Simulation summary

ZrGe₂O₆ (C222, no. 21) / PET-OMat-S (machine-learned potential) (remark: without LO-TO splitting) / highest phonon wavenumber at q = 0 (without LO–TO splitting) 960 cm-1
HfO₂ (P4₂/nmc, no. 137) / PBEsol / orientationally averaged electronic relative permittivity ε_r,∞ 5.133 / static refractive index n(0) averaged over directions 2.266 / linear birefringence (e-ray index minus o-ray index) -0.105; vs experimental value: HfO2 (phase not stated): electronic permittivity = 4 (refractive index squared), refractive index = 1.95 (infrared)
InBAsSb (Pmm2, no. 25) / r²SCAN / maximum first-shell bond length around indium 2.925 Å
Lu₂Se₃ (R3̄c, no. 167) / HSE06@PBE / theoretical bandgap energy 2.9 eV
PdZn₃ (P6̄m2, no. 187) / CHGNet 0.3.0 (machine-learned potential) (remark: doubtful: it relaxed to a cell whose proportions differ from the given one's by over 8%) / G_VRH 9.67 GPa / Hill-averaged Young's modulus 27.90 GPa / elastic constant C11 94.16 GPa / elastic constant C12 68.27 GPa / elastic constant C13 70.14 GPa / elastic constant C33 122.8 GPa
BaSi₂ (R3̄m, no. 166) / PBEsol / theoretical bandgap energy 0.0 eV; vs experimental value: BaSi2 (Pnma): band gap = 1.24 eV (diffuse reflectance)
In₂Ga₃AlAs₆ (P1, no. 1), (001) biaxial strain, ε = +2.4% / PBEsol (remark: doubtful: it relaxed to a cell whose proportions differ from the given one's by over 8%) / cell volume per atom 25 Å³ per atom
ordered CuIn₀.₅Al₀.₅O₂ (P3̄m1, no. 164), uniaxial [11̄00] strain of +2.4% / MACE-MPA-0+D3(BJ) (machine-learned potential) / cell volume per atom 12 Å³ per atom
TaWCo4 (F-43m), spins alternating (001) planes / PBE / density 13.43 g/cc / average nearest-neighbour interatomic distance 2.491 Å
gamma-TiCu (P4/nmm, no. 129) / PBEsol+SOC / N(E) within ~0.2 eV of E_F 0.618 states/eV per atom
ordered TiTa₀.₅Nb₀.₅B₄ (Pmmm, no. 47), (100) biaxial strain, ε = -1.5% / PBEsol / N(E) within ~0.4 eV of E_F 0.238 states/eV per atom / strain energy per atom 8.667 meV per atom / mean in-plane stress (negative in compression) -10.72 GPa
Mg4GeSiO8 (F-43m) / PET-OMat-S (machine-learned potential) / cell volume per atom 10 Å³ per atom